According to r²SCAN+rVV10, Y2GeSe4 (space group Fd-3m) has a net magnetic moment of 0.00 μB per atom.
According to DFT (r2SCAN), the MgCo7Si16(110) surface (space group Fm-3m) (spin-restricted) has a surface energy of 1.48 J/m².
According to the study of a defect (r²SCAN+rVV10, against HSE06's band edges), interstitial H in 1T-TiS2 (space group P-3m1) has a defect's formation energy in mid-gap, under the growth that favours it of 0.78 eV.
According to DFT (r2SCAN), enargite-type Cu3PSe4 has a volume of 20.4 Å³ per atom. Measurements on it find a volume of 20.39 Å³/atom (diffraction).
At the r²SCAN+rVV10 level, Cs4CaBr6 (space group R-3c) shows a bulk modulus of 15 GPa.
At the DFT (r2SCAN) level, Hf5Ge3 (space group P63/mcm) (anion: Ge) shows an energy of hydrolysis to GeH4 of -1.86 eV per H₂O.
According to r²SCAN+U, MnInO3 (space group P63cm) has a volume of 11.6 Å³ per atom.
According to RPBE, the Hf6NiAl2(11-20) surface (space group P-62m) has an adsorption energy of CO by RPBE of -3.023 eV.
At the DFT (r2SCAN) level, BaCu3Al2 (space group Cmcm) shows a net magnetic moment of 0.00 μB per atom.
At the r²SCAN+rVV10 level, the Fe4Ni3(01-1) surface (space group P-1) shows a surface energy of 2.79 J/m².
At the r²SCAN+rVV10 level, the (120) surface of KVO3 (space group Pbcm) shows an ionization potential of 7.20 eV.
At the DFT (r2SCAN) level, the (111) surface of CaPt4Si2 (space group P42/mnm) shows a work function of 4.17 eV.
At the DFT (r2SCAN) level, Zr3Pd4 (space group R-3) shows a density of 9.19 g/cm³, an energy above competing phases of 19 meV/atom, a cohesive energy of 5.50 eV/atom and a states at Fermi level of 0.55 per eV per atom.
According to DFT (r2SCAN), the Zr5Sb3S(21-32) surface (space group P63/mcm) has a work function of 3.73 eV.
According to the study of a defect (r²SCAN, against HSE06's band edges), a Si dopant on a P site in chalcopyrite MgGeP2 has a defect's formation energy in mid-gap, under the growth that favours it of 2.27 eV.
According to DFT (r2SCAN), Lu3Cu3Ga8 (space group Immm) has a calculated band gap of 0.00 eV.